Al2InP3 (space group R3) was studied in PBEsol, where its computed smallest direct gap equals 1.718 eV.
Within PBE0@PBE, a two-dimensional (2D) nanosheet of MoO3 (in-plane εxx = εyy = +1.5%) is found to have a computed smallest direct gap of 5.086 eV.
LuO4Ta (space group P-4m2) was studied in HSE06@PBE, where its computed smallest direct gap equals 5.112 eV.
In the lab, LiCl (Fm-3m) at ambient pressure shows a band gap of 9.5 eV (approximate, exciton absorption not clearly separated, optical absorption). rock-salt LiCl (space group Fm-3m) (at 4.5 GPa) was studied in revPBE+D3(BJ), where its computed smallest direct gap equals 7.403 eV.
Within PBE, O10SbTa2V (space group Pm) is found to have a computed smallest direct gap of 1.262 eV.
Zn2Al2O5 (space group P63/mmc) was studied in HSE06@PBE, where its computed smallest direct gap equals 4.045 eV.
Al2InN3 (space group Cc) (ε_biax = -1.5% in the (010) plane) was studied in PBE0@PBE, where its computed smallest direct gap equals 3.956 eV.
Within HSE06@PBE, ordered W0.25Mo0.75Se2 (space group Pmm2) (uniaxially strained by +1.5% along [100]) is found to have a computed smallest direct gap of 1.563 eV.
O6SnSr2Ti (space group I4/m) (at the lattice parameters of Sr2HfSnO6) was studied in LDA, where its computed smallest direct gap equals 2.585 eV.
In experiments on unstrained IRb (rocksalt, Fm-3m), the band gap is 6.1 eV. Within GW (G0W0@LDA), IRb (space group Fm-3m) (at the lattice parameters of RbBr) is found to have a computed smallest direct gap of 6.189 eV.
Within PBEsol0, a sheet of BAs is found to have a computed smallest direct gap of 1.766 eV.
As measured, Mg0.5Zn0.5O (alloy, P63mc) has a band gap of 4.5 eV (film). Within HSE06@PBE, ordered Mg0.5Zn0.5O (space group Cmmm) (ε_biax = +1.6% in the (001) plane) is found to have a computed smallest direct gap of 3.692 eV.
Within r²SCAN+rVV10, CdI2-type I2Mg (ε_biax = -1.6% in the (0001) plane) is found to have a computed smallest direct gap of 4.570 eV.
ScAgF4 (space group R-3m) was studied in mBJ, where its computed smallest direct gap equals 3.506 eV.
Na2O (space group Pn-3m) was studied in RPBE, where its computed smallest direct gap equals 0.689 eV.
When unstrained GeS (Pnma) is measured, the smallest direct gap is 1.7 eV (single crystal, 20 K, photoreflectance). Within HSE06@PBE, alpha-GeS (ε_biax = -1.2% in the (100) plane) is found to have a computed smallest direct gap of 1.543 eV.